DFT results

1. Cd4MgO5 (Cm), 5 GPa: AM05 calculated smallest direct gap 0.227 eV
2. Ba2BiO6Ta (C2/m), -1.5% biaxial strain in (100), no Poisson relaxation: WC energy relative to the unstrained cell 7.899 meV/atom, mean in-plane stress, positive in tension -5.582 GPa
3. fluorite O2Pr: LDA calculated band gap 0.0 eV; vs experiment: optical gap 2.0 eV (from O 2p to Pr 4f states, at an unstated temperature, by diffuse reflectance)
4. CsRbSr2Cl6 (Amm2), -1% biaxial strain in the (001) plane: PBE energy relative to the unstrained cell 0.943 meV/atom, mean in-plane stress, positive in tension -0.283 GPa
5. GePb2S3 (P-3m1), -1.2% equibiaxial strain in (0001): PBEsol lattice constant a 3.977 Å, lattice constant c 10.09 Å, density 7.011 g/cm³, mean distance to the nearest neighbour 2.812 Å, shortest distance from Ge to its first shell of neighbours 2.711 Å, longest distance from Ge to its first shell of neighbours 2.711 Å
6. Cd3S2Se (P-3m1): MACE-MPA-0 (machine-learned potential) volume 22 Å³/atom
7. Bi3SeTe2 (P3m1): r2SCAN+rVV10 (remark: doubtful: it includes the strain energy of another functional's geometry) formation energy -0.3 eV/atom
8. Ga4SSe3 (P3m1): PBE+D3(BJ) calculated smallest direct gap 0.908 eV
9. AlN (F-43m): GW (G₀W₀@PBE) calculated smallest direct gap 5.568 eV; vs experiment: AlN (F-43m): smallest direct gap 5.93 eV (film, spectroscopic ellipsometry)
10. diamond (C), +3% equibiaxial strain in (110): PBE (remark: without LO-TO splitting) highest zone-center phonon frequency 1272 cm-1; vs experiment: unstrained C (diamond, Fd-3m): highest zone-centre phonon 1332 cm⁻¹ (single crystal, T2g, Raman)
11. CoNiPt2Si4 (Pm), uniaxial [001] strain of -1%: PBEsol volume 13 Å³/atom
12. HfGeO4 (P-421m): r2SCAN lowest optical phonon at the zone centre (negative if imaginary) 93.99 cm⁻¹
13. K2ClBr (P4/mmm), at 3 GPa: RPBE mean electron effective mass 0.44 m_e
14. B1 OSr: r2SCAN bulk modulus 94 GPa; vs experiment: bulk modulus 91 GPa
15. MoPt2-type Pt2W: PBE density of states within about 0.2 eV of the Fermi level 0.577 states/eV per atom, mean Fermi velocity 5.430 10⁵ m/s
16. GeSi (Ama2), uniaxial [100] strain of +1.6%: PBE0 calculated band gap 1.6 eV; vs experiment: Si0.5Ge0.5 (alloy, amorphous): optical gap 1.43 eV (film, hydrogenated a-Si,Ge:H, about 50 at.% Ge, magnetron sputtered, Tauc plot)